DFT results

Q: What does DFT (PBEsol) give for ordered Sb1.5PAs1.5Ga (space group Cm, #8)?
A: The formation energy per atom is 0.07 eV per atom.

Task: estimate the SevenNet-0 (machine-learned potential) result for As1 Lu2 O2 (space group I4/mmm, #139).
Answer: elastic modulus C11 106.4 GPa, elastic modulus C12 69.84 GPa, elastic modulus C13 11.74 GPa, elastic modulus C33 71.59 GPa and elastic modulus C44 0.03 GPa

Q: What does DFT (r2SCAN) give for In3 Lu1 (space group Pm-3m, #221)?
A: The V/N is 23.7 Å³ per atom.
In experiments on it, the volume is 23.59 Å³/atom (diffraction).

Task: estimate the hybrid DFT (HSE06) result for La2 O2 Te1 (space group I4/mmm, #139).
Answer: calculated VBM–CBM gap 2.86 eV